* tetragonal La2YMgFe [P4/mmm]: r²SCAN mean Bader charge (La) 0.70 e, mean Bader charge (Y) 1.16 e, mean Bader charge (Mg) -0.94 e, mean Bader charge (Fe) -1.62 e
* tetragonal Sr2Pt4InSb3 [P-4m2]: r²SCAN wavelength (dip in reflectance) 410 nm, reflectance (dip in reflectance) 33 %
* hexagonal Tb8CoGa3 [P63mc]: r²SCAN (remark: 4f levels left out) energy above hull 0.0 meV/atom, density 8.50 g/cm³, net moment without 4f moments 0.00 μB per formula unit
* hexagonal TaSi2: r²SCAN elastic constant (C11) 383 GPa, elastic constant (C12) 75.9 GPa, elastic constant (C13) 92.3 GPa, elastic constant (C33) 493 GPa, elastic constant (C44) 149 GPa; vs measured: C11 375.3 GPa (resonant ultrasound spectroscopy), C12 78.4 GPa (resonant ultrasound spectroscopy), C13 90.1 GPa (resonant ultrasound spectroscopy), C33 476.7 GPa (at room temperature, by resonant ultrasound spectroscopy), C44 143.7 GPa (resonant ultrasound spectroscopy)